First-principles data

TiTaGeSi3 (C222), -4.5% isotropic strain within the (010) plane by DFT-r2SCAN -> V/N 13.7 Å³ per atom
CoNi3Si8 (P4/mmm) by GFN1-xTB (tight binding) -> V/N 14.6 Å³ per atom
ordered TaSi1.5Ge1.5C (Imm2) by DFT-PBE -> V/N 16.3 Å³ per atom
cubic perovskite BiFeO3 by MACE-MPA-0 (machine-learned potential) -> V/N 12.3 Å³ per atom [measured: BiFeO3 (R3c): volume = 12.47 Å³/atom (295 K, diffraction)]
Ca3SeTe2 (P-6m2) by DFT-PBE -> V/N 30.9 Å³ per atom
W2PtGe5 (P4/mmm) by PET-OMat-S (machine-learned potential) -> V/N 16.4 Å³ per atom
AgCuIn2Se2S2 (P-4), -1.6% isotropic strain within the (100) plane by DFT-PBE -> V/N 24.9 Å³ per atom
Pb2HfSnO6 (I4/m), +1.6% isotropic strain within the (100) plane by SevenNet-l3i5 (machine-learned potential) -> V/N 14.3 Å³ per atom
LaCo5 (Cccm) by CHGNet 0.3.0 (machine-learned potential) -> V/N 14.5 Å³ per atom [measured: LaCo5 (P6/mmm): volume = 14.96 Å³/atom (diffraction)]
mohite (Cu2SnS3) by PET-OMat-S (machine-learned potential) -> V/N 20.4 Å³ per atom [measured: volume = 20.06 Å³/atom (293 K, diffraction)]
cubic LaAlO3, uniaxial strain ε = -3% along [110] by DFT-PBE -> V/N 10.9 Å³ per atom [measured: unstrained LaAlO3 (Pm-3m): volume = 11.08 Å³/atom (diffraction)]
wurtzite LiCl, P = 3 GPa by DFT-r2SCAN -> V/N 18.8 Å³ per atom [measured: LiCl (Fm-3m) at ambient pressure: volume = 17.00 Å³/atom (diffraction)]